DFT results

| Formula | Space group | Case | Theory | Remark | Result | experimental value |
|---|---|---|---|---|---|---|
| GaBaGeH | P3m1 | - | PBE | - | stiffness matrix element C44 33.16 GPa; Poisson's ratio νH in the Hill approximation 0.190; polycrystalline P-wave velocity 4.027 km s⁻¹; S-wave velocity of the polycrystalline material 2.491 km s⁻¹; Debye characteristic temperature from elastic data 290.5 K | - |
| PtSi₅C₅Sn | P3m1 | - | SevenNet-l3i5 (machine-learned potential) | - | stiffness matrix element C44 51.76 GPa; Poisson's ratio νH in the Hill approximation 0.319; polycrystalline P-wave velocity 7.037 km s⁻¹; S-wave velocity of the polycrystalline material 3.626 km s⁻¹; Debye characteristic temperature from elastic data 518.9 K | - |
| In3AlP4 | P3m1 | - | GFN1-xTB (tight binding) | - | stiffness matrix element C44 21.12 GPa | - |
| BaSrNb2O6 | P4/mmm | - | MACE-MPA-0 (machine-learned potential) | - | stiffness matrix element C44 53.97 GPa; Poisson's ratio νH in the Hill approximation 0.308; polycrystalline P-wave velocity 6.537 km s⁻¹; S-wave velocity of the polycrystalline material 3.446 km s⁻¹; Debye characteristic temperature from elastic data 476.8 K | - |
| MgZnO2 | P3m1 | - | MACE-MPA-0 (machine-learned potential) | - | stiffness matrix element C44 41.14 GPa; Poisson's ratio νH in the Hill approximation 0.345; polycrystalline P-wave velocity 6.681 km s⁻¹; S-wave velocity of the polycrystalline material 3.249 km s⁻¹; Debye characteristic temperature from elastic data 471.1 K | - |
| Hf₃Si₃N₈ | P6̄ | - | MACE-MPA-0 (machine-learned potential) | - | stiffness matrix element C44 23.83 GPa; Poisson's ratio νH in the Hill approximation 0.436 | - |
| PtSn₂S₅Se | P3m1 | - | PET-OMat-S+D3(BJ) (machine-learned potential) | - | stiffness matrix element C44 11.66 GPa; Poisson's ratio νH in the Hill approximation 0.256 | - |
| ordered HgS₀.₅Se₀.₅ | R3̄m | lattice parameters set to Pb₂SSe values | LDA | - | stiffness matrix element C44 4.73 GPa | - |
| NbHf₃C₄ | R3̄m | - | MACE-MPA-0 (machine-learned potential) | - | stiffness matrix element C44 207.6 GPa; Poisson's ratio νH in the Hill approximation 0.224; polycrystalline P-wave velocity 6.966 km s⁻¹; S-wave velocity of the polycrystalline material 4.156 km s⁻¹; Debye characteristic temperature from elastic data 594.2 K | - |
| La2SSe2 | P-6m2 | - | PET-OMat-S+D3(BJ) (machine-learned potential) | - | stiffness matrix element C44 6.44 GPa; Poisson's ratio νH in the Hill approximation 0.396; polycrystalline P-wave velocity 3.771 km s⁻¹; S-wave velocity of the polycrystalline material 1.564 km s⁻¹; Debye characteristic temperature from elastic data 162.8 K | - |
| fluorite-type Al₂Au | - | lattice parameters set to AuGa₂ values | r2SCAN+D4 | - | stiffness matrix element C44 55.75 GPa; Poisson's ratio νH in the Hill approximation 0.308; polycrystalline P-wave velocity 4.608 km s⁻¹; S-wave velocity of the polycrystalline material 2.425 km s⁻¹; Debye characteristic temperature from elastic data 304.4 K | unstrained Al2Au (Fm-3m): Debye temperature 192 K (from 197Au recoil-free fraction, Mössbauer recoil-free fraction) |
| WZrC₂ | P4/mmm | - | PET-OMat-S (machine-learned potential) | - | stiffness matrix element C44 151.6 GPa; Poisson's ratio νH in the Hill approximation 0.242; polycrystalline P-wave velocity 6.822 km s⁻¹; S-wave velocity of the polycrystalline material 3.978 km s⁻¹; Debye characteristic temperature from elastic data 580.9 K | - |
| ordered Rb₁.₅K₁.₅AuO | P4̄m2 | - | SevenNet-l3i5 (machine-learned potential) | - | stiffness matrix element C44 7.93 GPa | - |
| Ti₂CuLaO₆ | P4/mmm | - | MACE-MPA-0 (machine-learned potential) | - | stiffness matrix element C44 27.04 GPa | - |
| Ti | Fm3̄m | - | LDA | - | stiffness matrix element C44 61.64 GPa; Poisson's ratio νH in the Hill approximation 0.381; polycrystalline P-wave velocity 5.823 km s⁻¹; S-wave velocity of the polycrystalline material 2.554 km s⁻¹; Debye characteristic temperature from elastic data 339.5 K | Ti (P63/mmc): Poisson's ratio 0.345 (polycrystal), longitudinal speed of sound 6.07 km/s (polycrystal, 295 K); Ti (phase not stated): transverse speed of sound 3125 m/s (polycrystal, 293 K, isotropic, unbounded solid), Debye temperature 420 K (calorimetric, from low-temperature heat capacity) |
| wurtzite GaSb | P6₃mc | - | MACE-MPA-0+D3(BJ) (machine-learned potential) | - | stiffness matrix element C44 22.97 GPa; Poisson's ratio νH in the Hill approximation 0.291; Vickers hardness predicted by an empirical model 4.072 GPa; polycrystalline P-wave velocity 4.062 km s⁻¹; S-wave velocity of the polycrystalline material 2.204 km s⁻¹; Debye characteristic temperature from elastic data 239.3 K | GaSb (F-43m): longitudinal speed of sound 4.3 km/s, transverse speed of sound 2.52 km/s, Debye temperature 266 K; GaSb (sphalerite, F-43m): Poisson's ratio 0.3, Knoop hardness 4.48 GPa (varies by 0.27 GPa with indenter orientation) |
| SnTaPb₂O₆ | P4/mmm | - | MACE-MPA-0 (machine-learned potential) | - | stiffness matrix element C44 18.59 GPa; Poisson's ratio νH in the Hill approximation 0.335; polycrystalline P-wave velocity 4.150 km s⁻¹; S-wave velocity of the polycrystalline material 2.068 km s⁻¹; Debye characteristic temperature from elastic data 285.5 K | - |
| cubic perovskite KPbBr3 | Pm-3m | - | r2SCAN | - | stiffness matrix element C44 3.49 GPa; Poisson's ratio νH in the Hill approximation 0.329 | - |
| ordered Sc₀.₅In₀.₂₅Al₀.₂₅N | R3̄m | - | PET-OMat-S (machine-learned potential) | - | stiffness matrix element C44 92.16 GPa; Poisson's ratio νH in the Hill approximation 0.266; polycrystalline P-wave velocity 7.955 km s⁻¹; S-wave velocity of the polycrystalline material 4.493 km s⁻¹; Debye characteristic temperature from elastic data 666.4 K | - |
| ScYN2 | I41/amd | - | MACE-MPA-0 (machine-learned potential) | - | stiffness matrix element C44 117.2 GPa; Poisson's ratio νH in the Hill approximation 0.219; polycrystalline P-wave velocity 8.410 km s⁻¹; S-wave velocity of the polycrystalline material 5.043 km s⁻¹; Debye characteristic temperature from elastic data 702.5 K | - |
| HgGeNAs | P3m1 | - | PBE | doubtful | stiffness matrix element C44 16.66 GPa; Poisson's ratio νH in the Hill approximation 0.317; polycrystalline P-wave velocity 3.756 km s⁻¹; S-wave velocity of the polycrystalline material 1.946 km s⁻¹; Debye characteristic temperature from elastic data 236.2 K | - |
| SiGe | P-6m2 | - | GFN1-xTB (tight binding) | - | stiffness matrix element C44 28.74 GPa; Poisson's ratio νH in the Hill approximation 0.288; Vickers hardness predicted by an empirical model 5.642 GPa; polycrystalline P-wave velocity 5.900 km s⁻¹; S-wave velocity of the polycrystalline material 3.219 km s⁻¹; Debye characteristic temperature from elastic data 374.8 K | - |
| PdFe₃ | P3̄m1 | - | EAM (force field) | - | stiffness matrix element C44 36.31 GPa | - |
| Sn3C2Ge | P3m1 | - | PET-OMat-S (machine-learned potential) | - | stiffness matrix element C44 35.13 GPa; Poisson's ratio νH in the Hill approximation 0.300; Vickers hardness predicted by an empirical model 5.167 GPa; polycrystalline P-wave velocity 4.402 km s⁻¹; S-wave velocity of the polycrystalline material 2.354 km s⁻¹; Debye characteristic temperature from elastic data 287.0 K | - |